At the HSEsol level, LiGaSeS in I212121 (+1.5% biaxial strain in the (001) plane, other dimensions held) (remark: without LO-TO splitting) shows a top zone-centre optical mode of 348 cm⁻¹.
According to r2SCAN+D3(BJ)-ATM, Al3GaP3As in Pmm2 has a mean atomic volume of 21 Å³/atom.
According to r2SCAN meta-GGA, the magnesium vanadium germanide MgVGe in P4/nmm (at 2 GPa) has a ΔV/V of -1.934 %.
At the OFR2 level, antifluorite dimagnesium germanide shows a mean atomic volume of 21 Å³/atom.
According to r2SCAN meta-GGA, intermetallic Ta₄W in R3̄m (-4.5% strain along [112̄0], no Poisson relaxation) has a DOS within ~0.2 eV of EF of 0.972 states/eV per atom, an E_strain of 37.01 meV/atom and a tension-positive uniaxial stress of -15.72 GPa.
At the r2SCAN meta-GGA level, MgCd₃S₂Se₂ in R3m (remark: without LO-TO splitting) shows a top zone-centre optical mode of 320 cm⁻¹.
According to HSE12s, 1T-titanium disulphide (+2% strain applied along the [112̄0] axis) has a calculated bandgap of 0.7 eV. In experiments on TiS2 (P-3m1), the band gap is 0.3 eV (give or take 0.1, an indirect gap, at an unstated temperature, by angle-resolved photoemission, on a nearly stoichiometric sample).
At the r2SCAN meta-GGA level, TaNb3Co4Si4 in P-43m shows an average electron effective mass of 0.24 mₑ.
At the r2SCAN+D3(BJ) level, Ba2LaNbO6 in C2/m shows a frequency of the lowest Γ-point optical mode (negative values denote imaginary frequencies) of 65.44 cm⁻¹, a mean electronic dielectric constant ε∞ of 4.495 and a mean long-wavelength refractive index of 2.120.
At the r2SCAN meta-GGA level, intermetallic YScNi₂Al₄ in Amm2 shows a lattice constant a of 6.748 Å, a lattice parameter b of 4.024 Å, a c of 9.853 Å, a D_calc of 4.458 g/cc and an avg. NN distance rNN of 2.503 Å.
According to PBEsol+DMFT, intermetallic TiGa₂Al in I4̄m2 has a largest lasting magnetic moment of any d shell in the paramagnetic regime of 0.129 μ_B, a maximum short-time (τ = 0) d-shell moment of 1.653 μ_B and a quasi-particle mass in units of the bare band mass of 1.127.
According to r2SCAN meta-GGA, the beryllium carbide Be₂C₃ in Pnnm (+3.6% strain applied along the [010] axis) has an E_strain of 6.546 meV/atom and a tension-positive uniaxial stress of 6.885 GPa.
At the PET-OMAD-S (machine-learned potential) level, intermetallic HfPdAgAl in F4̄3m shows a mean atomic volume of 17 Å³/atom.
According to HSE06 hybrid DFT, MnPd2Pb in Fm-3m (+2.4% biaxial strain in the (001) plane, other dimensions held) has a calculated bandgap of 0.0 eV.
According to HSE06 hybrid DFT, intermetallic PdIn in R3̄m has a DOS within ~0.4 eV of EF of 0.260 states/eV per atom.
According to DFT-LDA, the barium strontium lead oxide BaSrPb₂O₆ in Imm2 (remark: doubtful) has a direction-averaged hole mass mh (harmonic mean) of 0.836 mₑ.